- MgZn₂O₃ (P3m1, No. 156): r2SCANh calculated minimum direct energy gap 2.650 eV; vs experiment: MgZn2O3 (alloy, P63mc): band gap 3.99 eV (film, optical transmission)
- HgSb₂Te₂Cl₂ (C2/m, No. 12): r2SCAN electron effective mass m* 0.17 m0